Computed values

Crystal	Space group	Case	Functional	Remark	Result	experiment
In$_2$SnTeO$_8$	#65	at a pressure of 6 GPa	r²SCANh	-	theoretical minimum direct band gap 2.666 eV	-
monoclinic Cd3Zn2SeSTe3	Cm	-	HSE06	-	theoretical minimum direct band gap 1.426 eV	-
CsKPdCl$_4$	#47	-1.5% equibiaxial strain in (001)	HSE06	-	theoretical minimum direct band gap 3.215 eV	-
LiCdSBr	#156	-	HSE06	-	theoretical minimum direct band gap 2.742 eV	-
HgZn$_3$Se$_4$	#215	-	GLLB-SC	-	theoretical minimum direct band gap 1.338 eV	-
Ga$_2$BiAs	#115	-	r²SCANh	doubtful: the k-mesh, or the interpolation on it, may be too coarse	theoretical minimum direct band gap 0.195 eV	-
Li$_2$HfI$_6$	#148	-	evGW0@r²SCAN	-	theoretical minimum direct band gap 4.187 eV	-
NaNO$_3$	#155	-	vdW-DF-cx	-	theoretical minimum direct band gap 3.245 eV	-
Al$_2$S$_3$	#12	ε$_{biax}$ = -3% in the (001) plane, all other strains zero	rVV10	-	theoretical minimum direct band gap 2.287 eV	unstrained Al2S3 (P61): band gap = 4.1 eV
Na$_2$H$_2$ClF$_3$	#6	+3% equibiaxial strain in (001)	HSE06	-	theoretical minimum direct band gap 6.258 eV; strain energy 2.954 meV/atom; average in-plane stress (σ$_{xx}$ + σ$_{yy}$)/2 (tensile > 0) 1.015 GPa	-
Ga$_8$PAs$_6$Sb	#160	in the unit cell of Al$_8$PAs$_6$Sb	PBEsol0	-	theoretical minimum direct band gap 0.982 eV	-
Bi2WO6	Aea2	-0.75% uniaxial strain along [010]	evGW0@r²SCAN	-	theoretical minimum direct band gap 3.697 eV	-
RuSbAs	#31	-	HSE12	-	theoretical minimum direct band gap 1.479 eV	-
ScNbO4	C2/m	-	mBJ	-	theoretical minimum direct band gap 4.619 eV	ScNbO4 (P2/c): optical gap = 4.8 eV (from a fit with excitons, not a Tauc plot, at room temperature, by diffuse reflectance, on a powder)
CsAgSnCl6	P312	-	LDA	-	theoretical minimum direct band gap 1.418 eV	-
CdAg2TiS4	I-4	-	HSE06	-	theoretical minimum direct band gap 2.566 eV	-
Al$_5$AsSb$_4$	#82	at a pressure of 1 GPa	evGW0@PBEsol	-	theoretical minimum direct band gap 2.111 eV	-
LiSrIrH$_6$	#216	-	HSE06	-	theoretical minimum direct band gap 4.780 eV	-
BaMgAsBr	#129	-	DD-r²SCANH+SOC	-	theoretical minimum direct band gap 2.439 eV	-
AgInC4N4	P-43m	-	DD-RSH-CAM	-	theoretical minimum direct band gap 9.264 eV	-
ilmenite CdSnO$_3$	-	-	HSE06	-	theoretical minimum direct band gap 2.880 eV	band gap = 3.07 eV (ilmenite)
ZrRhSb	#216	+0.5% equibiaxial strain in (110)	HSE06	-	theoretical minimum direct band gap 2.467 eV	-
Sc4In2GaN7	R3m	-	r²SCAN	-	theoretical minimum direct band gap 2.009 eV	-
RbCuS	#139	-	HSE06	-	theoretical minimum direct band gap 2.912 eV; m$_h$* (harmonic average over directions) 1.380 m_e	-
NaICl$_2$	#15	-1% equibiaxial strain in (001)	HSE06	-	theoretical minimum direct band gap 2.877 eV; strain energy 0.300 meV/atom; average in-plane stress (σ$_{xx}$ + σ$_{yy}$)/2 (tensile > 0) -0.150 GPa	-
GaGeIO$_6$	#149	in the unit cell of GaPbIO$_6$	HLE17	-	theoretical minimum direct band gap 2.467 eV	-
CaCuTeF	#129	-0.75% equibiaxial strain in (001)	LAK	-	theoretical minimum direct band gap 2.302 eV	-
TiSn$_2$O$_6$	#162	-	r²SCAN	-	theoretical minimum direct band gap 2.990 eV	-
As$_3$PTe$_6$	#6	-	HSE12s	-	theoretical minimum direct band gap 0.316 eV	-
Ga$_2$Al$_3$N$_5$	#139	-	r²SCAN+rVV10	-	theoretical minimum direct band gap 3.486 eV	Ga2Al3N5 (alloy, P63mc): band gap = 5.0 eV (film, 10 K, band-edge photoluminescence peak)
LaSc$_5$O$_9$	#8	[010] axis strained by -2.4%, remaining dimensions unchanged	LDA	-	theoretical minimum direct band gap 3.173 eV	-
AlIn$_3$P$_3$Sb	#6	-	TASK	-	theoretical minimum direct band gap 1.268 eV	-